YSc2InN4 in I4/mmm, (100) surface, 4.6 Å film | HSEsol | conduction band minimum below the vacuum level: 2.0 eV
TaZnB4 in Pmmm, No. 47, C_B (site 2 of 2), C doping level: 3.12% | DFT-PBE | electronic DOS in a window of about ±0.4 eV centered on the Fermi energy: 0.179 states/eV per atom
Zn3CdO4 in Pm-3m, No. 221 | MACE-MPA-0 (machine-learned potential) | formation energy: -1.3 eV per atom
trirutile-type MgTa2O6(001) slab, 13.8 Å thick | DFT-PBE | theoretical direct gap Eg,dir: 2.743 eV; vs experiment: bulk MgTa2O6 (P42/mnm): band gap 4.28 eV (absorption edge in optical transmission)
Sb4SeTe5 in C2/m, (010) surface, 6.3 Å film | DFT-PBE | vacuum work function: 4.6 eV
In2Hf2O7(010) slab in C2/m, No. 12, 4.5 Å thick | DFT-PBEsol | specific surface energy: 1.0 J/m^2
HfZr2TiSi3Ge in Pm | DFT-r2SCAN | formation energy: -0.8 eV per atom
Ta2AsP(010) slab in Imm2, No. 44, 3.4 Å thick | DFT-PBEsol | VBM depth below vacuum: 4.9 eV